DFT results

orthorhombic Na6Cl5Br (Cmmm), -1.5% biaxial strain parallel to (010) / PBE / V/N 23.2 Å^3/atom
trigonal Si3Ge2Sn (P3m1), -2.4% biaxial strain parallel to (10-10) / PBE / V/N 23.5 Å^3/atom
orthorhombic AlBP2 (Pmm2) / rev-vdW-DF2 / V/N 19.1 Å^3/atom
hexagonal B2NP (P-6m2) / PBE+D3(BJ) / V/N 12.1 Å^3/atom
CaF2-type CoSi2 / PET-MAD-S 1.6 (machine-learned potential) / V/N 12.5 Å^3/atom [measured: volume = 12.87 Å³/atom (diffraction)]
rhombohedral ordered In0.6Al0.4P (R3m) / PBE / V/N 24.1 Å^3/atom
hexagonal ordered Hf0.5Zr0.5N (P-6m2) / PET-OMat-S (machine-learned potential) / V/N 11.9 Å^3/atom
tetragonal Hf2N (P42/mnm), under 4 GPa pressure / r2SCAN / V/N 15.0 Å^3/atom
orthorhombic RuZrPBr (Pmm2) / PBE / V/N 23.3 Å^3/atom
hexagonal TiSiC2 (P63mc), under 4 GPa pressure / LDA / V/N 11.1 Å^3/atom
CsInTi2O6 (P4/mmm) / PBE / V/N 12.5 Å^3/atom
hexagonal In2PCl (P-6m2) / rev-vdW-DF2 / V/N 34.5 Å^3/atom
rhombohedral GaCuAsCl (R3m) / PBE+D3(BJ) / V/N 23.3 Å^3/atom
MgCdNF (P3m1), at 6 GPa / LDA / V/N 14.1 Å^3/atom
trigonal Al2InN3 (P3m1) / PET-OMAD-S (machine-learned potential) / V/N 12.1 Å^3/atom
NaKNb2O6 (R3) / WC / V/N 12.7 Å^3/atom